Computed values

With PET-OMat-S (machine-learned potential), we obtain for Zr2PdAl2 (P4/mbm) a mean atomic volume of 18.6 Å³ per atom.
With PBE0+SOC, we obtain for BN (R3m) a calculated minimum direct band gap of 9.767 eV. As measured, BN (hexagonal (layered), P63/mmc) has a smallest direct gap of 6.42 eV (film, 300 K, photocurrent excitation spectroscopy).
With r²SCAN, we obtain for BaAgI2Br (C2) an orientationally averaged electronic relative permittivity ε_r,∞ of 3.839 and a static refractive index n(0) averaged over directions of 1.959.
Calculations on Ga3AlN4 (R3m) (-1.6% uniaxial strain along [11-20]) with GFN1-xTB (tight binding) (remark: without LO-TO splitting) yield a top zone-centre optical mode of 529 cm^-1.
With LDA, we obtain for wurtz-stannite Ag2ZnSiS4 (remark: doubtful: it includes the strain energy of another functional's geometry) a formation enthalpy of -0.54 eV/atom.
With SOGGA11-X, we obtain for ordered In0.6Ga0.2Al0.2N (R3m) a calculated minimum direct band gap of 3.144 eV.
With LDA (VWN), we obtain for CuAu-ordered Al0.5Ga0.5N (1/1 superlattice) a calculated VBM–CBM gap of 2.86 eV.
With PET-OMAD-S (machine-learned potential), we obtain for Cu4TiTe4 (I-42m) an arithmetic mean of the Voigt and Reuss shear moduli of 23.90 GPa, a Young's modulus (Voigt–Reuss–Hill average) of 63.17 GPa, an elastic constant C11 of 79.09 GPa, an elastic constant C12 of 44.61 GPa, an elastic constant C13 of 48.96 GPa and an elastic constant C33 of 90.86 GPa.